Simulation summary

## Sc₃TiSn₂N₂ (P3m1, trigonal)
r²SCAN results
average volume per atom: 16.2 Å³/atom

## Na₃MnH₆ (R3̄, rhombohedral), -1.2% biaxial strain in the (11-20) plane
CHGNet 0.3.0 (machine-learned potential) results
remark: without LO-TO splitting
highest phonon wavenumber at q = 0 (without LO–TO splitting): 2020 cm-1

## NiAs₂ (nickel diarsenide) (C2/c, monoclinic)
LDA results
remark: without LO-TO splitting
highest phonon wavenumber at q = 0 (without LO–TO splitting): 334 cm-1

## GaAl₃N₃As (Pm, monoclinic)
r²SCAN results
wavenumber of the lowest-lying optical phonon at the Brillouin zone centre (negative if imaginary): 94.09 cm-1

## Al₄N₃P (P3m1, trigonal)
PBEsol results
average volume per atom: 12.5 Å³/atom

## In₄AsP₃ (Pm3̄m, cubic), -1% uniaxial strain along [110]
LDA (VWN) results
density of states N(E) averaged over approximately E_F ± 0.2 eV: 0.584 states/eV per atom

## rhombohedral BTO (R3m, rhombohedral)
r²SCAN results
average volume per atom: 13.0 Å³/atom
experiment: volume 12.83 Å³/atom (diffraction)

## ceria (cerium dioxide), +0.75% uniaxial strain along [001]
PBEsol results
remark: without LO-TO splitting
highest phonon wavenumber at q = 0 (without LO–TO splitting): 437 cm-1
experiment: unstrained CeO2 (cubic fluorite, Fm-3m): highest zone-centre phonon 464 cm⁻¹ (ceramic, 300 K, Raman scattering)

## WMoO₄ (Cmmm, orthorhombic), -2.25% uniaxial strain along [001], other dimensions held
PBEsol+DMFT results
largest screened d-shell local moment in the paramagnetic phase: 0.163 μ_B
maximum short-time (τ = 0) d-shell moment: 1.659 μ_B
m*/m_band: 1.143

## Ga2AlBSb4 (P-42m)
B3PW91 results
computed minimum direct energy gap: 1.211 eV

## CoAu₂CuSn₂ (Immm, orthorhombic), -0.75% uniaxial strain along [100]
PBEsol results
remark: not the ground state
distance from tin to the furthest atom in its first coordination sphere: 2.849 angstrom
avg. transverse strain ε_T: 0.273 %

## Ta₂NbSiC₄ (P3m1, trigonal)
LDA results
remark: doubtful: it includes the strain energy of another functional's geometry
enthalpy of formation: 0.08 eV atom⁻¹

## NaLuO2 (P63/mmc), +2% uniaxial strain along [1-100]
PBEsol results
wavenumber of the lowest-lying optical phonon at the Brillouin zone centre (negative if imaginary): 29.05 cm-1
average high-frequency dielectric constant: 3.733
polarization-averaged long-wavelength refractive index: 1.932

## GaNbF6 (Fm-3m)
vdW-DF results
CBM effective mass: 4.10 m0

## Ba₃SiO (Imma, orthorhombic), at 4.5 GPa
BEEF-vdW results
average volume per atom: 28.4 Å³/atom

## Ga₄P₃N (Cm, monoclinic)
PET-OMAD-S (machine-learned potential) results
bulk elastic modulus: 92 GPa